ReMoTe$_{4}$, 2D sheet / rSCAN / DOS near E$_{F}$ (about ±0.2 eV): 0.336 states/eV per atom
rutile-type NiF$_{2}$ / LDA (remark: doubtful) / min. optical phonon freq. at Γ (imag. as negative): 122.2 cm⁻¹
AlGa$_{3}$P$_{2}$Sb$_{2}$ (Amm2) / GGA-PBE / density ρ: 4.469 g/cm³ / mean distance to the closest neighbouring atom: 2.492 Å / length of lattice vector a: 4.137 Å / b: 8.276 Å / lattice parameter c: 11.76 Å / mean distance between the antimony site and the 4 closest atoms: 2.632 Å
CsNdTe2 (R-3m) / WC (remark: not the ground state) / DOS near E$_{F}$ (about ±0.2 eV): 4.012 states/eV per atom / Fermi velocity averaged over the Fermi surface: 0.263 10⁵ m/s / near-E$_{F}$ spin polarization: 100 % / largest atomic spin magnetic moment: 3.209 μ_B
GaIn$_{2}$As$_{3}$ (Imm2) / GGA-PBEsol / average volume per atom: 26.3 Å³/atom
Zn$_{5}$Se$_{2}$Te$_{3}$ (I-4m2), +3% axial strain along [001] at fixed cross-section / GGA-PBE / ΔE vs. the undeformed cell: 4.568 meV/atom / uniaxial stress (+ tensile, − compressive): 1.944 GPa
PtVS$_{2}$Se$_{2}$ (P2/m) / PBE+D3(BJ) / total magnetic moment per atom: 0.20 μB/atom
Au (Fm-3m) / r²SCAN / average volume per atom: 17.6 Å³/atom [experiment: volume 16.88 Å³/atom (293 K, diffraction)]